{"formula": "ScTaO4", "sg": "P21", "case": "nitrogen at the oxygen position (site 4 of 4), doped with 12.5% nitrogen", "xc": "r2SCAN", "a-axis length [Å]": 5.027, "unit-cell edge length b [Å]": 5.082, "c-axis length [Å]": 5.321, "volume change per atom [%]": 2.173}
{"formula": "CoC4N2H4Cl2", "sg": "Cmmm", "case": "nanosheet, 1-layer slab", "xc": "PBEsol+SOC", "max. atomic spin moment ms [μB]": 2.487}
{"formula": "LiAl2Pt3Pd6", "sg": "C2/m", "xc": "HSE06", "average volume per atom [A^3/atom]": 14.5}
{"formula": "In2SSeTe", "sg": "Cm", "xc": "rev-vdW-DF2", "remark": "doubtful: it includes the strain energy of another functional's geometry", "E_form [eV per atom]": -0.43}
{"formula": "U2SbN2", "sg": "I4/mmm", "xc": "PBEsol", "average volume per atom [A^3/atom]": 17.6, "expt.": "volume 18.70 Å³/atom (diffraction)"}
{"formula": "Y2GeCl2", "sg": "P-3m1", "case": "nanosheet, 1-layer slab", "xc": "r²SCAN+D3(BJ)", "E_form [eV per atom]": -1.93}
{"formula": "Sn3O4", "sg": "P21/c", "case": "Si substituting for Sn (3-fold site), 1 in 12", "xc": "HSE06", "computed widest DOS gap near the Fermi level EF [eV]": 1.856, "computed occupied-unoccupied gap [eV]": 1.856, "expt.": "Sn3O4 (P21/c): band gap 2.61 eV (nanostructure, diffuse reflectance)"}
{"formula": "PuB12", "sg": "Fm-3m", "xc": "PBEsol", "a-axis length [Å]": 7.417, "ρ [g/cm3]": 6.085, "mean NN distance [Å]": 1.778, "shortest interatomic distance d_min [Å]": 1.697, "expt.": "a = 7.484 Å (fcc), density 5.842 g/cm³ (fcc)"}
{"formula": "SnSiGe2C4", "sg": "I212121", "xc": "r²SCAN+D3(BJ)-ATM", "remark": "doubtful: it includes the strain energy of another functional's geometry", "SiGeC2–SnGeC2 mixing energy (P-4m2 endmembers as reference) [meV/atom]": 6.432}
{"formula": "FeRh2Pt", "sg": "P4/mmm", "case": "neutral Pt vacancy, 32-atom cell, from the pure elements", "xc": "SevenNet-0 (machine-learned potential)", "ΔEf [eV]": 2.06}
{"formula": "CaMgLa2", "sg": "P4/mmm", "case": "(110) surface, film 14.1 angstroms in thickness", "xc": "HSE03+SOC", "remark": "doubtful: it includes the strain energy of another functional's geometry", "γ_surf [J/m2]": 0.69}
{"formula": "chalcopyrite AgAlS2", "sg": "I-42d", "case": "Sc substituting for Ag, 1 in 8", "xc": "mBEEF", "net magnetic moment of the simulation cell (spin only) [μB]": 1.923, "max. atomic spin moment ms [μB]": 1.013}
{"formula": "Hf4ZrCo5", "sg": "P4/mmm", "case": "(110) surface, film 4.4 angstroms in thickness", "xc": "HSE06", "computed Eg [eV]": 0.00}
{"formula": "Ca2MnGaO5", "sg": "Cm", "case": "P substituting for O (next to 1 Ga), 1 in 20", "xc": "HSE06", "remark": "doubtful: it includes the strain energy of another functional's geometry", "substitution energy [eV]": 5.77}
{"formula": "SrYCuS3", "sg": "P21/m", "case": "(010) surface, film 3.9 angstroms in thickness", "xc": "HISS", "electron affinity [eV]": 2.58}
{"formula": "Sc2SbTe", "sg": "P4/mmm", "case": "(110) surface, film 14.5 angstroms in thickness", "xc": "sX-LDA", "remark": "doubtful: it includes the strain energy of another functional's geometry", "γ_surf [J/m2]": 0.62}